[r2SCAN] Hf2NbC3 [P-3m1]: shear modulus = 209 GPa, Young's modulus = 497 GPa
[r2SCAN] (11-24)-oriented hexagonal LaAuGe surface [P63mc]: surface energy = 1.05 J/m²
[r2SCAN] triclinic Rb2Ga2B2P4O16(OH)2 [P-1]: density = 3.59 g/cm³, energy above competing phases = 11 meV/atom, cohesive energy = 5.28 eV/atom
[r2SCAN+rVV10] orthorhombic WP2 (tungsten diphosphide) [Cmc21], non-spin-polarized: volume = 14.7 Å³ per atom [measured: WP2 (Cmc21): volume = 14.64 Å³/atom (diffraction)]